[r2SCAN+D3(BJ)] tetragonal CsNaCdS2 [I-4m2, tetragonal]: cell volume per atom = 27 Å3/atom
[rMS-RPBEl] ε-Au3In, external pressure of 6 GPa: cell volume per atom = 17 Å3/atom [measured: Au3In (Pmmn) at ambient pressure: volume 17.98 Å³/atom (diffraction)]
[DFT (LDA)] orthorhombic MgCrO4 [Cmcm, orthorhombic]: cell volume per atom = 12 Å3/atom [measured: volume 11.78 Å³/atom (diffraction)]
[DFT-r2SCAN] φ-AgIn2 [I4/mcm], at 0.5 GPa: cell volume per atom = 22 Å3/atom [measured: AgIn2 (I4/mcm) at ambient pressure: volume 22.17 Å³/atom (diffraction)]